Computed values

Within GGA-PBEsol, Mo6B3C (Amm2) (-1.5% biaxial strain in the (001) plane) is found to have an average DOS within approximately ±0.2 eV of the Fermi level of 0.506 states/eV per atom, a strain energy of 6.470 meV atom⁻¹ and a ⟨σ_∥⟩ (tension positive) of -6.275 GPa.
Within GGA-PBEsol, Ag₃BiSe₄ (P-43m, no. 215) is found to have a bulk modulus B_0 of 55 GPa.
LaFe2C2 (I4/mmm) (+4.5% biaxial strain in the (001) plane, other dimensions held) was studied in GGA-PBEsol (remark: without LO-TO splitting), where its highest phonon wavenumber at q = 0 (without LO–TO splitting) equals 562 cm^-1.
In experiments on Cu2HgI4 (I-42m), the band gap is 1.96 eV (film, optical measurement). Within HSE, β-copper(I) tetraiodomercurate(II) (I-42m, no. 121) is found to have a theoretical minimum direct band gap of 1.949 eV.
Within HSE, YRu2GeSi (I4mm) (+3% biaxial strain in the (001) plane) (remark: doubtful: the average over energy may be far from the value at the Fermi level itself, and can even change the other way) is found to have an average DOS within approximately ±0.2 eV of the Fermi level of 0.359 states/eV per atom.
B3Sb2P (Cmc21) was studied in r²SCAN, where its highest Gamma-point phonon wavenumber of the calculated cell equals 741.2 cm^-1 and its alloy formation enthalpy from the P63mc parent compounds BP and BSb equals 45.09 meV atom⁻¹.
Heusler ZrPd2Al (Fm-3m) (+1% biaxial strain in the (001) plane) was studied in HSE (remark: without LO-TO splitting), where its highest phonon wavenumber at q = 0 (without LO–TO splitting) equals 250 cm^-1.
BiTeF (P6₃mc, no. 186) was studied in r2SCAN+D3(BJ)-ATM, where its directionally averaged hole effective mass (harmonic mean) equals 0.455 m_e.
H₂Ba₂SOI₂ (Cm, no. 8) (in the unit cell of H₂Pb₂SOI₂) was studied in r2SCAN+rVV10, where its min. optical phonon freq. at Γ (imag. as negative) equals -179.0 cm^-1.
EuSc2O4I (P4/mmm) was studied in HSE, where its net magnetization equals 0.75 μB/atom.
Y₂In₃Ga₃N₈ (P3m1, no. 156) was studied in HSE, where its theoretical E_g equals 1.56 eV.
IrGe2 (P6/mmm) was studied in RPA@r2SCAN, where its formation energy equals 0.66 eV per atom.
As measured, SiSe2 (phase not stated) has a band gap of 2.4 eV. silicon diselenide (C222₁, no. 20) was studied in B1WC, where its theoretical E_g equals 2.92 eV.
Within GGA-PBEsol, Rh2Al2Sn (P-3m1) is found to have a bulk modulus B_0 of 157 GPa.
Pb3SnSe3Te (R3m) was studied in r2SCAN+rVV10 (remark: doubtful), where its effective mass of electrons equals 0.13 m_e.
K₂TaSCl₅ (I4mm, no. 107) (in the unit cell of Rb₂TaSCl₅) was studied in r²SCAN, where its average nearest-neighbour interatomic distance equals 2.631 Å and its average of the 12 shortest interatomic distances from the K site equals 3.581 Å.
Within PET-OMat-S (machine-learned potential), Rh₆CuNiAl₄ (I4/mmm, no. 139) (under biaxial strain of -0.75% in the (100) plane) is found to have a V/N of 13.2 Å³/atom.
Within optPBE-vdW, Pt₃Tl (Pm-3m, no. 221) is found to have an average DOS within approximately ±0.4 eV of the Fermi level of 0.791 states/eV per atom, a Voigt–Reuss–Hill shear modulus of 44.11 GPa, a Young's modulus (Voigt–Reuss–Hill average) of 121.9 GPa, a highest Gamma-point phonon wavenumber of the calculated cell of 157.1 cm^-1, a ν_H of 0.381 and a longitudinal sound velocity v_l (polycrystalline) of 3.504 km s⁻¹.
Within r2SCANh, Ag₂Zn₂In₂Se₅S (P1, no. 1) is found to have an alloy formation enthalpy from the Cm parent compounds AgZnInS₃ and AgZnInSe₃ of 3.504 meV atom⁻¹.
Hf₂V₂CN₂ (Imm2, no. 44) was studied in PET-OMat-S (machine-learned potential), where its Voigt–Reuss–Hill shear modulus equals 119.5 GPa, its Young's modulus (Voigt–Reuss–Hill average) equals 302.3 GPa, its ν_H equals 0.265, its longitudinal sound velocity v_l (polycrystalline) equals 6.111 km s⁻¹, its aggregate shear-wave velocity V_S equals 3.453 km s⁻¹ and its Debye temperature from elastic constants equals 502.1 K.
MgZrCuZn (F-43m, no. 216) was studied in PET-MAD-S 1.6 (machine-learned potential), where its V/N equals 16.5 Å³/atom.
Within GGA-PBEsol, Sc4Al3N7 (R3m) is found to have a V/N of 9.9 Å³/atom.
Within HSE, In₄NSb₂As (Pmm2, no. 25) is found to have a longitudinal sound velocity v_l (polycrystalline) of 3.915 km s⁻¹, an aggregate shear-wave velocity V_S of 2.084 km s⁻¹ and a Debye temperature from elastic constants of 229.5 K.
InBAl2Sb4 (I-4) was studied in r²SCAN, where its min. optical phonon freq. at Γ (imag. as negative) equals 65.41 cm^-1.